Calculations on S substituting for Se (site 1 of 3) in monoclinic As2Se3 (P21/c) (1 in 24) with DD-r2SCANH yield a theoretical width of the largest electronic gap close to EF of 2.107 eV and a theoretical E_LUMO − E_HOMO of 2.107 eV. Experimentally, undoped As2Se3 (P21/c) has a band gap of 1.8 eV.
Calculations on titanite-type CaGe2O5 (C2/c) with DD-PBE0 yield a theoretical width of the largest electronic gap close to EF of 5.704 eV and a theoretical E_LUMO − E_HOMO of 5.704 eV.
With DFT-HSE06, we obtain for Cs incorporated on the K sublattice (Cs_K) in trigonal KNaCd2Sb2 (P-3m1) (1 in every 4 substituted) a theoretical width of the largest electronic gap close to EF of 0.539 eV and a theoretical E_LUMO − E_HOMO of 0.539 eV.
With DFT-HSE06, we obtain for S incorporated on the O sublattice (S_O) (next to 2 Ga and 1 Ge) in alpha-Ga4GeO8 (dopant: S, 12.5%) a theoretical width of the largest electronic gap close to EF of 0.934 eV and a theoretical E_LUMO − E_HOMO of 0.934 eV.
Calculations on a neutral Rb vacancy (V_Rb) (next to 1 Au and 5 I) in tetragonal Rb3AuI2 (I4/mmm) (30-atom simulation cell) with SCAN0 yield a theoretical width of the largest electronic gap close to EF of 3.136 eV, a net spin magnetization integrated over the cell of 1 Bohr magnetons and a maximum local spin moment of 0.392 Bohr magnetons.
With DD-r2SCANH, we obtain for alpha-PbO2-type germania a theoretical width of the largest electronic gap close to EF of 5.167 eV and a theoretical E_LUMO − E_HOMO of 5.167 eV. Experiment gives GeO2 (rutile, P42/mnm) a band gap of 4.6 eV.
Calculations on tetragonal Mg2SiTe4 (I-42m) with HISS yield a theoretical width of the largest electronic gap close to EF of 2.601 eV and a theoretical E_LUMO − E_HOMO of 2.601 eV.
Calculations on alpha-cristobalite SiO2 (P41212) with DFT-PBEsol yield a theoretical width of the largest electronic gap close to EF of 5.551 eV and a theoretical E_LUMO − E_HOMO of 5.551 eV. Experimentally, SiO2 (phase not stated) has a band gap of 9.0 eV (indirect).
With M08-HX, we obtain for ilmenite nickel(II) titanate (R-3) (remark: not the ground state) a theoretical width of the largest electronic gap close to EF of 7.814 eV, a theoretical E_LUMO − E_HOMO of 7.814 eV and a maximum local spin moment of 1.778 Bohr magnetons. In the lab, it shows an ordered moment of 2.3 μB (for Ni, neutron diffraction).
With DFT-HSE06, we obtain for monoclinic Al6PAs4Sb (Pm) a theoretical width of the largest electronic gap close to EF of 1.484 eV and a theoretical E_LUMO − E_HOMO of 1.484 eV.
With r2SCAN+rVV10, we obtain for rhombohedral BaFe2P2O8 (R-3) a theoretical width of the largest electronic gap close to EF of 1.019 eV and a theoretical E_LUMO − E_HOMO of 0.000 eV. When it is measured, the optical gap is 1.5 eV (optical spectroscopy).
With evGW0@r2SCAN, we obtain for rhombohedral YC3O6H3 (R3m) a theoretical width of the largest electronic gap close to EF of 7.627 eV and a theoretical E_LUMO − E_HOMO of 7.627 eV.